{"formula": "Si2CGe", "sg": "P-4m2, No. 115", "case": "external pressure of 5 GPa", "xc": "r2SCAN", "mean atomic volume [Å^3/atom]": 14.5}
{"formula": "N", "sg": "P63/mmc, No. 194", "case": "external pressure of 1.5 GPa", "xc": "rev-vdW-DF2", "remark": "without LO-TO splitting", "highest optical phonon frequency at Γ [1/cm]": 2344, "expt.": "N2 (Pa-3) at ambient pressure: highest zone-centre phonon 2328 cm⁻¹ (Raman)"}
{"formula": "BaSrAgAuO4", "sg": "P-1, No. 2", "xc": "HSE06", "average electron effective mass [mₑ]": 0.47}
{"formula": "Ru3Rh", "sg": "Pmm2", "xc": "OFR2", "DOS within ~0.2 eV of E_F [states/eV per atom]": 0.893, "average v_F [10⁵ m/s]": 5.061}
{"formula": "ScIrGa2", "sg": "Cmcm", "case": "-1.5% uniaxial strain along [010]", "xc": "PET-OMat-S (machine-learned potential)", "remark": "without LO-TO splitting", "highest optical phonon frequency at Γ [1/cm]": 227}
{"formula": "CuSiO3", "sg": "Pmma", "case": "+1% biaxial strain in the (001) plane, other dimensions held", "xc": "HSE06+D3(BJ)", "remark": "not the ground state", "minimum optical phonon frequency ω_min at the Γ point (imaginary modes negative) [1/cm]": 42.44}
{"formula": "Sr2HgO2Cl2", "sg": "C2/m, No. 12", "case": "-0.5% (001) biaxial strain", "xc": "AM05", "calculated electronic band gap [eV]": 3.45}
{"formula": "AuAlSe2", "sg": "I-42d, No. 122", "xc": "r2SCAN", "highest Γ-point phonon frequency of the simulation cell [1/cm]": 349.6}
{"formula": "Hg2Zn3S2Te3", "sg": "R3m, No. 160", "xc": "LDA", "remark": "doubtful: it includes the strain energy of another functional's geometry", "formation energy from the elements [eV/atom]": -0.36}
{"formula": "Hf2PTe2", "sg": "C2/m, No. 12", "xc": "rVV10", "DOS within ~0.4 eV of E_F [states/eV per atom]": 0.341}
{"formula": "YHfB4", "sg": "P6/mmm, No. 191", "case": "1:1 superlattice", "xc": "HSE06", "mean atomic volume [Å^3/atom]": 10.8}
{"formula": "Ti4ZrN4", "sg": "I4/m, No. 87", "case": "-1.5% (001) biaxial strain", "xc": "rev-vdW-DF2", "DOS within ~0.2 eV of E_F [states/eV per atom]": 0.496}
{"formula": "InS", "sg": "Pnnm, No. 58", "xc": "r2SCAN", "lattice parameter a [Å]": 4.701, "cell length b [Å]": 10.67, "lattice parameter c [Å]": 3.964, "ρ [g/cm3]": 4.908, "average nearest-neighbor distance [Å]": 2.525, "expt.": "a = 4.443, b = 10.642, c = 3.94 Å (diffraction, on the paper's own axes), density 5.2 g/cm³ (orthorhombic, 298 K)"}
{"formula": "Cs3F2Cl", "sg": "P-3m1, No. 164", "xc": "r2SCAN", "calculated electronic band gap [eV]": 5.56}
{"formula": "MgAg2PbSe4", "sg": "I-42m, No. 121", "xc": "r2SCAN", "ρ [g/cm3]": 5.616, "average nearest-neighbor distance [Å]": 2.618, "lattice parameter a [Å]": 6.029, "lattice parameter c [Å]": 12.41, "mean bond length between the Pb site and its 4 nearest neighbours [Å]": 2.683}
{"formula": "HfNi6Sb", "sg": "P4/mmm, No. 123", "xc": "TM", "DOS within ~0.2 eV of E_F [states/eV per atom]": 0.471}
{"formula": "hexagonal diamond Si", "sg": "P63/mmc", "case": "-0.5% uniaxial strain along [0001]", "xc": "HSE06", "calculated electronic band gap [eV]": 0.97, "expt.": "unstrained Si (4-layer polytype, P63/mmc): band gap 1.2 eV (optical transmission)"}
{"formula": "BaSrZnGe", "sg": "Amm2, No. 38", "xc": "MS-B86bl", "formation energy from the elements [eV/atom]": -0.38}
{"formula": "Ba2SrZnS4", "sg": "Cmmm, No. 65", "xc": "GW (G0W0@r²SCAN)", "calculated direct band gap [eV]": 2.599}
{"formula": "Cd4AsPAt2", "sg": "I-4, No. 82", "xc": "PBEsol", "isotropic aggregate V_P [km/s]": 2.829, "polycrystalline transverse sound velocity [km/s]": 1.300, "Debye temperature (elastic) [K]": 135.9}
{"formula": "B4P2AsSb", "sg": "P-4m2, No. 115", "xc": "r2SCAN", "mean atomic volume [Å^3/atom]": 13.6}
{"formula": "TiHfMoSi6", "sg": "P2, No. 3", "xc": "MACE-MPA-0 (machine-learned potential)", "remark": "without LO-TO splitting", "highest optical phonon frequency at Γ [1/cm]": 380}
{"formula": "Rb2MnPbS4", "sg": "I-42m, No. 121", "xc": "PBEsol+DMFT", "remark": "not the ground state", "highest long-lived on-site d-electron moment in the paramagnetic (PM) phase [μB]": 4.774, "largest instantaneous d-shell moment m_inst [μB]": 4.798}
{"formula": "Al4PAs2Sb", "sg": "R3m, No. 160", "xc": "HSE06", "calculated direct band gap [eV]": 1.448, "harmonic average of the effective mass of holes over crystal directions [mₑ]": 0.279}
{"formula": "NbPt3", "sg": "P4/mmm, No. 123", "xc": "PBEsol", "formation energy from the elements [eV/atom]": -0.45}
{"formula": "BaRuIrGe2", "sg": "F222, No. 22", "xc": "HSE06", "DOS within ~0.4 eV of E_F [states/eV per atom]": 0.303}
{"formula": "Nb2ZnC", "sg": "P63/mmc, No. 194", "case": "-1% (10-10) biaxial strain", "xc": "r2SCAN", "DOS within ~0.2 eV of E_F [states/eV per atom]": 0.332, "strain energy E_s [meV/atom]": 2.708, "mean in-plane stress (negative in compression) [GPa]": -3.070}
{"formula": "CaZrO3", "sg": "R-3c, No. 167", "xc": "r²SCAN+D3(BJ)", "minimum optical phonon frequency ω_min at the Γ point (imaginary modes negative) [1/cm]": -137.8, "mean clamped-ion dielectric constant": 4.229, "orientationally averaged refractive index in the long-wavelength limit": 2.057, "optical birefringence (extraordinary minus ordinary)": -0.044, "expt.": "CaZrO3 (orthorhombic perovskite, Pnma): refractive index 2.05 (at 589 nm, least principal value)"}
{"formula": "CuSnAs2", "sg": "I-42d, No. 122", "xc": "PBEsol", "DOS within ~0.2 eV of E_F [states/eV per atom]": 0.495, "arithmetic mean of the Voigt and Reuss shear moduli [GPa]": 13.25, "modulus of elasticity (Hill average) [GPa]": 37.37, "C11 [GPa]": 76.21, "C12 [GPa]": 67.75, "C13 [GPa]": 62.84}
{"formula": "KNa2PO3S", "sg": "Cm, No. 8", "xc": "LDA", "calculated electronic band gap [eV]": 3.75}
{"formula": "WMo2Cr", "sg": "F-43m", "xc": "LDA", "arithmetic mean of the Voigt and Reuss shear moduli [GPa]": 130.2, "modulus of elasticity (Hill average) [GPa]": 341.0, "C11 [GPa]": 529.1, "C12 [GPa]": 184.2, "C44 [GPa]": 107.7, "Poisson's ratio (Hill)": 0.310}
{"formula": "YC", "sg": "R-3m, No. 166", "xc": "HSE03", "DOS within ~0.2 eV of E_F [states/eV per atom]": 0.373, "average v_F [10⁵ m/s]": 3.618}